Within HSE06 hybrid DFT, a 2D form of PdNb2S2Se4 [C2/m] (2-layer slab) (remark: doubtful) is found to have a work function φ of 5.43 eV.

Within HSE06 hybrid DFT, the (11-20) intermetallic MnNiSn surface [P6_3/mmc] (8.6 Å thick film) (remark: doubtful: it includes the strain energy of another functional's geometry) is found to have an E_surf of 1.01 J/m2.

the (11-20) intermetallic Co4PdNi surface [P-6m2] (3.8 Å thick film) was studied in PET-OMat-S (machine-learned potential), where its E_surf equals 2.19 J/m2.

Within DFT (PBEsol), neutral Mg(Y) in Mg3Y3IrCuZn [P3] (27 atoms per supercell, pure elements as reference) is found to have a formation energy of 0.91 eV.

Within DFT (PBEsol), Si substituting for P (site 4 of 6) in AlB2P3 [P3m1] (1 in 18) is found to have a ΔE_sub of 1.56 eV.

Ca5Pd2Ge [Fmmm] was studied in HSE06 hybrid DFT, where its density of states within about 0.4 eV of the Fermi energy equals 0.438 states/eV per atom.

Within OFR2, Ti5N [C2/c] is found to have a density of states within about 0.4 eV of the Fermi energy of 0.888 states/eV per atom.

Within HSE06 hybrid DFT, strontium metasilicate [P-1] is found to have a lattice parameter a of 6.967 angstrom, a cell parameter along the b axis of 6.981 angstrom and a c-axis length of 9.749 angstrom. In experiments on it, a = 6.874, b = 6.894, c = 9.717 Å (on the paper's own axes).

Neutral Cu(i) in strontium hexafluorogermanate [R-3] (32 atoms per supercell, pure elements as reference) was studied in HSE06 hybrid DFT (remark: doubtful: it includes the strain energy of another functional's geometry), where its formation energy equals 2.75 eV.

Within r2SCAN meta-GGA, a neutral Ru-on-Ga antisite (11-fold site) in URuGa5 [P4/mmm] (28-atom cell) is found to have a density of states within about 0.4 eV of the Fermi energy of 0.608 states/eV per atom, a total magnetization of the cell of 0.004 μ_B and a highest spin moment of any atom of 2.070 μ_B.

Y(Hf) (site 4 of 4) in hafnium carbide (Hf7C3) [R-3m] (1 out of 28) was studied in DFT (PBEsol), where its density of states within about 0.4 eV of the Fermi energy equals 0.597 states/eV per atom.

Within HISS, a 2D form of NbS2F2 [P-1] (1-layer-thick film) is found to have a calculated E_g (direct) of 3.393 eV.